{"formula": "GaNiCo₂Sc₄", "sg": "R3̄m", "xc": "r2SCAN meta-GGA", "compression modulus [GPa]": 98}
{"formula": "Ir₄MgY₂Si₃", "sg": "P4̄m2", "xc": "r2SCAN meta-GGA", "compression modulus [GPa]": 171}
{"formula": "cesium europium bromide (CsEuBr₃)", "sg": "Pnma", "xc": "r²SCAN+rVV10", "compression modulus [GPa]": 20}
{"formula": "MgY₄S₂", "sg": "Cmcm", "xc": "r²SCAN+rVV10", "compression modulus [GPa]": 66}
{"formula": "LuCa₂SbO₆", "sg": "R3̄", "xc": "r2SCAN meta-GGA", "compression modulus [GPa]": 149}
{"formula": "Sr2CuAuP2", "sg": "P-6m2", "xc": "r2SCAN meta-GGA", "compression modulus [GPa]": 71}
{"formula": "MgNi6Al8", "sg": "R-3", "xc": "r2SCAN meta-GGA", "compression modulus [GPa]": 134}
{"formula": "Ta₃HfMg₄N₈", "sg": "R3̄m", "xc": "r2SCAN meta-GGA", "compression modulus [GPa]": 225}
{"formula": "Pt2AgZn", "sg": "P4/mmm", "xc": "r2SCAN meta-GGA", "compression modulus [GPa]": 181}
{"formula": "Ti₆CS₂", "sg": "C2/m", "xc": "r2SCAN meta-GGA", "compression modulus [GPa]": 160}
{"formula": "In₄Pt₄Y", "sg": "P6₃/mmc", "xc": "r2SCAN meta-GGA", "compression modulus [GPa]": 132}
{"formula": "AgSr₄", "sg": "Fdd2", "xc": "r2SCAN meta-GGA", "compression modulus [GPa]": 15}
{"formula": "Sc3Rh4As4", "sg": "Immm", "xc": "r2SCAN meta-GGA", "compression modulus [GPa]": 158}
{"formula": "Ir₃CeB₂", "sg": "P6/mmm", "xc": "r2SCAN meta-GGA", "compression modulus [GPa]": 259}
{"formula": "WYN₃", "sg": "C2/c", "xc": "r2SCAN meta-GGA", "compression modulus [GPa]": 72}
{"formula": "GaMnCuS₃", "sg": "Cm", "xc": "r2SCAN meta-GGA", "compression modulus [GPa]": 75}
{"formula": "K2Ce(PO4)2", "sg": "P21/c", "xc": "r2SCAN meta-GGA", "compression modulus [GPa]": 57, "experiment": "bulk modulus = 52 GPa (monoclinic, high-pressure powder XRD)"}
{"formula": "Pd₃Fe₂", "sg": "Cmcm", "xc": "r2SCAN meta-GGA", "compression modulus [GPa]": 172}
{"formula": "ZnCa₂N₂", "sg": "C2/m", "xc": "r2SCAN meta-GGA", "compression modulus [GPa]": 68}
{"formula": "SrY4Ag5", "sg": "P4/mmm", "xc": "r2SCAN meta-GGA", "compression modulus [GPa]": 61}
{"formula": "HfMn₂F₈", "sg": "C2/m", "xc": "r²SCAN+U", "compression modulus [GPa]": 47}
{"formula": "RbAlN₄H₈", "sg": "P4/n", "xc": "r²SCAN+rVV10", "compression modulus [GPa]": 20}
{"formula": "Ag₂La₄O", "sg": "I4/mmm", "xc": "r2SCAN meta-GGA", "compression modulus [GPa]": 62}
{"formula": "Ca2PtZn", "sg": "Amm2", "xc": "r2SCAN meta-GGA", "compression modulus [GPa]": 49}
{"formula": "La2Pd2Ag3", "sg": "C2/m", "xc": "r2SCAN meta-GGA", "compression modulus [GPa]": 82}
{"formula": "Pd₂Y₇Se₂", "sg": "Imm2", "xc": "r2SCAN meta-GGA", "compression modulus [GPa]": 63}
{"formula": "CuTe2Br", "sg": "P21/c", "xc": "r²SCAN+rVV10", "compression modulus [GPa]": 23}
{"formula": "Y4GaSbTe2", "sg": "P2/m", "xc": "r²SCAN+rVV10", "compression modulus [GPa]": 62}
{"formula": "AlIn₃Pd₄", "sg": "P4/mmm", "xc": "r2SCAN meta-GGA", "compression modulus [GPa]": 140}
{"formula": "SnScY", "sg": "P4/nmm", "xc": "r2SCAN meta-GGA", "compression modulus [GPa]": 68}
{"formula": "PtBaSb", "sg": "P6̄m2", "xc": "r²SCAN+rVV10", "compression modulus [GPa]": 67}
{"formula": "iron tetraboride (FeB₄)", "sg": "Immm", "xc": "r2SCAN meta-GGA", "compression modulus [GPa]": 285, "experiment": "FeB4 (orthorhombic Pnnm): bulk modulus = 252 GPa (300 K, single crystal X-ray diffraction in diamond anvil cell)"}